Computed values

- VO2 [P-1]: r2SCAN+U volume 11.8 Å³ per atom [measured: VO2 (P21/c): volume 9.79 Å³/atom (diffraction)]
- Li2MgHfO4 [I-4m2, #119]: r2SCAN meta-GGA formation energy -2.98 eV per atom
- PtGeSe3 [C2/m, #12]: r2SCAN+rVV10 electron mass (along b) 0.30 m_e, electron mass (at 5° from the normal to the ab plane) 0.31 m_e, electron mass (at 5° from a) 0.71 m_e
- Y6SbSe5 [C2/m, #12]: r2SCAN+rVV10 reflectance (450 nm) 17 %, reflectance (550 nm) 15 %, reflectance (633 nm) 52 %, reflectance (650 nm) 58 %
- Mg3Zr12Zn [P4/mmm]: r2SCAN meta-GGA shear modulus 43.1 GPa, Young's modulus 110 GPa, Poisson ratio 0.28, density 5.82 g/cm³, hydrostatic bulk modulus 83.3 GPa, universal anisotropy index 0.26
- Sr2Mg2Al15 [R-3m, #166]: r2SCAN meta-GGA mean Bader charge (Sr) 1.30 e, mean Bader charge (Mg) 1.52 e, mean Bader charge (Al) -0.37 e
- TiVO3 [P1, #1]: r2SCAN+U energy above hull 29 meV/atom, density 4.67 g/cm³
- YPt2Cu [P4/mmm]: r2SCAN meta-GGA elastic constant (C11) 220 GPa, elastic constant (C12) 124 GPa, elastic constant (C13) 119 GPa, elastic constant (C33) 247 GPa, elastic constant (C44) 59.3 GPa, elastic constant (C66) 83.7 GPa
- Ag3SnCl7 [Cm]: r2SCAN+rVV10 hole mass (along b) 1.6 m_e, hole mass (at 19° from c) 6.5 m_e, hole mass (at 19° from the normal to the bc plane) 13 m_e
- BaCa2Ga2Al2 [R-3m, #166]: r2SCAN meta-GGA nearest neighbours (Ga–Al) 2.64 Å, nearest neighbours (Ca–Ga) 3.03 Å, nearest neighbours (Ba–Al) 3.63 Å
- full-Heusler Co2ZrGa [Fm-3m]: r2SCAN meta-GGA wavelength (dip in reflectance) 610 nm, reflectance (dip in reflectance) 44 %
- C10H12Br4N2Pb [C2/m, #12]: r2SCAN+rVV10 elastic constant (C46) -3.9 GPa